According to PET-MAD-S 1.6 (machine-learned potential), In4PAs3 [Pmm2, no. 25] ((001)-plane biaxial strain: +1.2%) has an atomic volume of 28.0 A^3/atom.
According to r2SCAN+SOC, AgInTcCl6 [R3, no. 146] (remark: doubtful: it includes the strain energy of another functional's geometry) has an E_form of -0.89 eV/atom.
According to LAK, Ta2VTiSi4 [Pmm2, no. 25] (remark: doubtful: it includes the strain energy of another functional's geometry) has an E_form of -0.25 eV/atom.
According to MACE-MPA-0 (machine-learned potential), GeZr2O6 [C222, no. 21] (remark: without LO-TO splitting) has a maximum zone-center phonon frequency (no LO-TO splitting) of 865 cm-1.
At the r²SCAN level, Rb2ZnSeSO6 [R-3m] shows an atomic volume of 15.3 A^3/atom.
According to PBE+D3(BJ), LiInO2 [P4/nmm, no. 129] ((001)-plane biaxial strain: -1.5%) (remark: without LO-TO splitting) has a maximum zone-center phonon frequency (no LO-TO splitting) of 707 cm-1.
At the PBE+U level, Li2Mn3TeO8 [P6_3mc, no. 186] shows an E_form of -2.01 eV/atom.
According to r²SCAN, In2GaP3 [Imm2, no. 44] has an E_form of -0.41 eV/atom.
According to SevenNet-0 (machine-learned potential), Nd2PdO4 [I4/mmm] (remark: without LO-TO splitting) has a maximum zone-center phonon frequency (no LO-TO splitting) of 452 cm-1.
At the r2SCAN+rVV10 level, CdPbO2 [P4/nmm, no. 129] shows a m_e* of 0.47 m_0.
According to WC, Fe3CoMnNi [P4mm, no. 99] (strained +3.6% in shear between [001] and [110]) (remark: doubtful) has a density of states within about 0.2 eV of the Fermi energy of 1.171 states/eV per atom, a DOS spin polarization near E_F of 11.25 % and a maximum site-projected spin moment of 2.158 μB.
According to mBJ, Li2HfMoO6 [R-3, no. 148] has a m_e* of 0.92 m_0.
At the DFT-LDA level, brannerite-type ZnV2O6 [C2/m, no. 12] (-3.6% [010] uniaxial strain) shows an atomic volume of 10.4 A^3/atom. As measured, unstrained ZnV2O6 (C2) has a volume of 11.07 Å³/atom (diffraction).
At the GGA-PBEsol level, WCr3O8 [Cmmm, no. 65] ((001)-plane biaxial strain: -0.8%) shows a density of states within about 0.4 eV of the Fermi energy of 0.290 states/eV per atom, a DOS spin polarization near E_F of 69.86 %, a maximum site-projected spin moment of 2.494 μB, a total energy per atom referenced to zero strain of 1.803 meV per atom and an average of the two in-plane principal stresses (tension taken as positive) of -3.280 GPa.
At the MS2 level, NbP [P-6m2, no. 187] shows a density of states within about 0.2 eV of the Fermi energy of 0.210 states/eV per atom and an average band velocity magnitude at E_F of 3.382 10⁵ m/s.
At the GGA-PBEsol level, Ni2CoPd [P4/mmm, no. 123] shows a density of states within about 0.2 eV of the Fermi energy of 1.126 states/eV per atom, an average band velocity magnitude at E_F of 3.036 10⁵ m/s, a DOS spin polarization near E_F of -65.26 % and a maximum site-projected spin moment of 1.834 μB.
According to GGA-PBEsol, GeSiO4 [P6_3, no. 173] has a unit-cell parameter a of 5.075 Å, a cell parameter along the c axis of 8.907 Å, a D_calc of 2.754 g/cm3, an average nearest-neighbor distance of 1.638 Å, a minimum first-shell coordination distance d_min of Ge of 1.724 Å and a maximum first-shell bond length around germanium of 1.740 Å.
At the SevenNet-0 (machine-learned potential) level, Pb2SeSO6 [Pm, no. 6] ((010)-plane biaxial strain: +2%) shows an atomic volume of 16.6 A^3/atom.
At the LAK level, MoCo3GeSi3 [R3, no. 146] (pressure: 4 GPa) (remark: doubtful: the average over energy may be far from the value at the Fermi level itself, and can even change the other way) shows a density of states within about 0.2 eV of the Fermi energy of 0.679 states/eV per atom.
According to optB88-vdW, SbNbAs2Cl2 [P-6m2] has a density of states within about 0.2 eV of the Fermi energy of 0.557 states/eV per atom.
At the PET-OMat-S (machine-learned potential) level, Hf3Ti2WN6 [Pm, no. 6] shows an E_form of -1.49 eV/atom.
According to LAK, MgZnSe2 [P-4m2] (+0.5% biaxial strain in the (100) plane) has a harmonic mean of the directional hole effective masses of 0.452 m_0, a total energy per atom referenced to zero strain of 0.449 meV per atom and an average of the two in-plane principal stresses (tension taken as positive) of 0.568 GPa.
At the optB88-vdW level, HfTiTa2N4 [P2/m, no. 10] shows a density of states within about 0.2 eV of the Fermi energy of 0.404 states/eV per atom.
According to GGA-PBE, HfPtSi [F-43m, no. 216] ((110)-plane biaxial strain: -1%) has a lowest zone-centre optic mode frequency (negative when imaginary) of 178.8 cm-1, a mean high-frequency relative permittivity of 15.47 and a directionally averaged long-wavelength refractive index of 3.933.
At the PBEsol0 level, AgInSSe [Cc, no. 9] (using the AgGaSSe cell parameters) shows a calculated E_gap of 2.12 eV.
According to MACE-MPA-0 (machine-learned potential), alpha-BeSO4 has an atomic volume of 12.4 A^3/atom. In the lab, it shows a volume of 11.59 Å³/atom (diffraction).
At the DFT-LDA level, a nanosheet of GeCrTe3 (+3.6% in-plane biaxial strain) shows a m_e* of 0.67 m_0.
At the SevenNet-0 (machine-learned potential) level, CaCd2Zn5O8 [P3m1, no. 156] shows an atomic volume of 14.2 A^3/atom.
According to HSE06+D3(BJ)-ATM, Hf3TiO8 [I-42m, no. 121] (using the Hf3ZrO8 cell parameters) has a calculated E_g (direct) of 5.175 eV.
At the GGA-PBEsol level, Ba4Hf2ZrTiO12 [I4mm, no. 107] (-1.5% [100] uniaxial strain) shows a m_e* of 0.67 m_0.
At the revTPSS level, Ba3Ti2ZrO9 [Cmmm, no. 65] (-2.4% equibiaxial strain in (001), other strain components zero) shows a m_e* of 0.60 m_0.
According to rVV10, ZrSn3Se8 [P-3m1] (-0.75% biaxial strain in the (0001) plane) has an atomic volume of 26.6 A^3/atom.